DFT results

When cubic indium monophosphide (F-43m, No. 216) (-1.5% biaxial strain in the (001) plane) is calculated with CHGNet 0.3.0 (machine-learned potential), the volume per atom is 26.2 A^3/atom. Experiment gives unstrained InP (F-43m) a volume of 25.03 Å³/atom (diffraction).
We ran rev-vdW-DF2 on ScB<sub>2</sub>N<sub>3</sub> (Cmcm, No. 63) (at 4 GPa) and found that its volume per atom is 9.1 A^3/atom.
We ran MACE-MPA-0 (machine-learned potential) on ZrWO<sub>2</sub> (P-6, No. 174) (remark: doubtful: it relaxed to a cell whose proportions differ from the given one's by over 8%) and found that its volume per atom is 13.1 A^3/atom.
We ran GGA-PBE on Mg<sub>5</sub>Mn<sub>12</sub>Ga<sub>12</sub> (I-43m, No. 217) and found that its volume per atom is 15.4 A^3/atom.
We ran GGA-PBEsol on Co3SeSn2Te (R3m) (-4.5% biaxial strain in the (10-10) plane) and found that its volume per atom is 16.1 A^3/atom.
When Y<sub>3</sub>Ni<sub>13</sub>B<sub>2</sub> (P6/mmm, No. 191) (+1.5% biaxial strain in the (0001) plane) is calculated with TPSS, the volume per atom is 12.8 A^3/atom.
We ran PBE+U on TaNb<sub>2</sub>VO<sub>10</sub> (Pm, No. 6) (at 4 GPa) and found that its volume per atom is 13.5 A^3/atom.
We ran rev-vdW-DF2 on copper monoxide (Cmce, No. 64) (-2.4% biaxial strain in the (001) plane) and found that its volume per atom is 10.1 A^3/atom. As measured, unstrained CuO (C2/c) has a volume of 10.13 Å³/atom (diffraction).
We ran MACE-MPA-0 (machine-learned potential) on TiMoNb3Ru5 (Pm) and found that its volume per atom is 15.5 A^3/atom.
When SrLa<sub>2</sub>NiO<sub>5</sub> (I4/mcm, No. 140) is calculated with PBE+U, the volume per atom is 15.1 A^3/atom.
When CoNiSi<sub>2</sub> (Pmc2<sub>1</sub>, No. 26) (at 9 GPa) is calculated with GGA-PBE, the volume per atom is 11.4 A^3/atom.
When LaTiO<sub>2</sub>Se (P4/mmm, No. 123) is calculated with SevenNet-l3i5 (machine-learned potential), the volume per atom is 16.3 A^3/atom.
We ran r²SCAN on YGa<sub>3</sub>Te<sub>4</sub> (I422, No. 97) and found that its volume per atom is 27.0 A^3/atom.
We ran GGA-PBE on Zn<sub>2</sub>SeTe (P3m1, No. 156) (+2% biaxial strain in the (10-10) plane) and found that its volume per atom is 27.2 A^3/atom.
We ran GGA-PBE on VFe2Al (Fm-3m) and found that its volume per atom is 11.7 A^3/atom.
When Cs<sub>2</sub>AgYCl<sub>6</sub> (Fm-3m, No. 225) is calculated with PET-MAD-S 1.6 (machine-learned potential), the volume per atom is 30.9 A^3/atom.
When KSrCO<sub>3</sub>F (P-6m2, No. 187) (+3% uniaxial strain along [0001]) is calculated with r²SCAN, the volume per atom is 16.4 A^3/atom. As measured, unstrained KSrCO3F (P-6m2) has a volume of 16.07 Å³/atom (293 K, diffraction).
We ran GGA-PBE on hafnium(IV) oxide (Pbca, No. 61) and found that its volume per atom is 11.7 A^3/atom. Measurements on HfO2 (Pbca) find a volume of 11.04 Å³/atom (diffraction).
When MoAs (P63/mmc) is calculated with DFT-LDA, the volume per atom is 15.5 A^3/atom.
When molybdenum mononitride (P6<sub>3</sub>/mmc, No. 194) is calculated with GGA-PBEsol, the volume per atom is 9.8 A^3/atom. Experiment gives MoN (P63mc) a volume of 10.01 Å³/atom (diffraction).
We ran PET-OMAD-S (machine-learned potential) on zirconium(III) nitride (P6<sub>3</sub>/mmc, No. 194) (-0.8% biaxial strain in the (0001) plane) and found that its volume per atom is 11.6 A^3/atom. Measurements on unstrained ZrN (Fm-3m) find a volume of 11.99 Å³/atom (diffraction).
We ran MACE-MPA-0 (machine-learned potential) on Na2BiSbO6 (R3) (-1% biaxial strain in the (0001) plane) and found that its volume per atom is 14.0 A^3/atom.
When MgZnO2 (P3m1) (P3m1 order with 50% unlike pairs) is calculated with rigid-ion Morse (force field), the volume per atom is 11.8 A^3/atom.
When ZrWC<sub>2</sub> (P4/mmm, No. 123) is calculated with GGA-PBE, the volume per atom is 11.5 A^3/atom.
We ran MACE-MPA-0 (machine-learned potential) on chromium(III) nitride (I4/mmm, No. 139) (at 2.5 GPa) and found that its volume per atom is 8.5 A^3/atom. As measured, CrN (Fm-3m) at ambient pressure has a volume of 8.92 Å³/atom (diffraction).
When Nb3RuCN2 (I4mm) (at 6 GPa) is calculated with GGA-PBE, the volume per atom is 11.6 A^3/atom.
When Au (Fm-3m) is calculated with PBEsol+D3(BJ), the volume per atom is 16.7 A^3/atom. In experiments on Au (Fm-3m), the volume is 16.96 Å³/atom (diffraction).
We ran revPBE on AgAu<sub>3</sub>O<sub>2</sub> (R-3m, No. 166) (-1.5% biaxial strain in the (0001) plane) and found that its volume per atom is 18.7 A^3/atom.
We ran GGA-PBEsol on Ta<sub>2</sub>MoCd (Fm-3m, No. 225) and found that its volume per atom is 17.3 A^3/atom.
We ran PET-MAD-S 1.6 (machine-learned potential) on Sr<sub>2</sub>HfTiO<sub>6</sub> (I4/m, No. 87) and found that its volume per atom is 12.8 A^3/atom.
When TaNbO<sub>5</sub> (Pm, No. 6) is calculated with DFT-LDA, the volume per atom is 13.5 A^3/atom.
We ran GGA-PBE on Mo3InTe3 (P63/m) (+2% uniaxial strain along [11-20]) and found that its volume per atom is 26.7 A^3/atom.